Simulation summary

We ran r2SCAN+U on HgCo2O4 in Fd-3m, #227 and found that its atomic volume is 10.7 Å3/atom.
We ran vdW-DF-cx on AuInO2 in R-3m, #166 and found that its atomic volume is 14.7 Å3/atom.
When Ti4Ir3Al in Im-3m, #229 is calculated with GGA-PBE, the atomic volume is 15.4 Å3/atom.
We ran GGA-PBE on HfSe in P-6m2, #187 and found that its atomic volume is 19.5 Å3/atom.
We ran vdW-DF-cx on Sn3SeS2 in P21/m, #11 and found that its atomic volume is 24.4 Å3/atom.
When LiSn3 in Cmce is calculated with r2SCAN meta-GGA, the atomic volume is 24.3 Å3/atom.
We ran r2SCAN meta-GGA on TiNbO3N in Imm2, #44 and found that its atomic volume is 12.3 Å3/atom.
We ran r2SCAN meta-GGA on Nb5N7 in Immm, #71 and found that its atomic volume is 11.9 Å3/atom.
When RbAlSiTe4 in P4/nbm is calculated with r2SCAN+rVV10, the atomic volume is 36.8 Å3/atom.
We ran r2SCAN+rVV10 on NdAuAs2 in Cmme, #67 and found that its atomic volume is 22.3 Å3/atom.
We ran r2SCAN+rVV10 on Nb2WO7F in Cmmm, #65 and found that its atomic volume is 11.8 Å3/atom.
When KSnP in P63mc, #186 is calculated with r2SCAN+rVV10, the atomic volume is 29.1 Å3/atom.
We ran r2SCAN meta-GGA on Th3OsGa2Al3 in P-62m and found that its atomic volume is 21.8 Å3/atom.
When CsBi(SO4)2 in R-3, #148 is calculated with r2SCAN+rVV10, the atomic volume is 16.2 Å3/atom.
When AgPtO3 in Cmmm, #65 is calculated with HSE06 hybrid DFT, the atomic volume is 11.9 Å3/atom.
We ran r2SCAN meta-GGA on GaSnO(BO3) in Pnma and found that its atomic volume is 12.1 Å3/atom.
When Ir2TaGa in I4/mmm, #139 is calculated with r2SCAN meta-GGA, the atomic volume is 15.0 Å3/atom.
When K2Dy3O(BO3)3 in Cm, #8 is calculated with r2SCAN meta-GGA, the atomic volume is 13.1 Å3/atom.
We ran r2SCAN meta-GGA on ScCuBe4 in P-6m2 and found that its atomic volume is 11.1 Å3/atom.
We ran r2SCAN+rVV10 on La3Ge3Cl2 in C2/m, #12 and found that its atomic volume is 25.9 Å3/atom. When it is measured, the volume is 25.76 Å³/atom (diffraction).
When PaZrPt4 in I4mm, #107 is calculated with r2SCAN meta-GGA, the atomic volume is 18.7 Å3/atom.
We ran HSE06 hybrid DFT on Zr(CO3)F2 in Cmm2, #35 and found that its atomic volume is 14.3 Å3/atom.
We ran r2SCAN meta-GGA on KAlSi in Cmcm, #63 and found that its atomic volume is 29.2 Å3/atom.
We ran r2SCAN meta-GGA on TaO2F in Cc, #9 and found that its atomic volume is 14.8 Å3/atom.